We ran HSE06+D3 on tetragonal BaMn2P2 (I4/mmm) and found that its volume per atom is 21 A^3/atom. Measurements on it find a volume of 21.29 Å³/atom (diffraction).
We ran vdW-DF3-opt2 on Heusler Ru2TiSn (Fm-3m) and found that its a is 6.253 Å.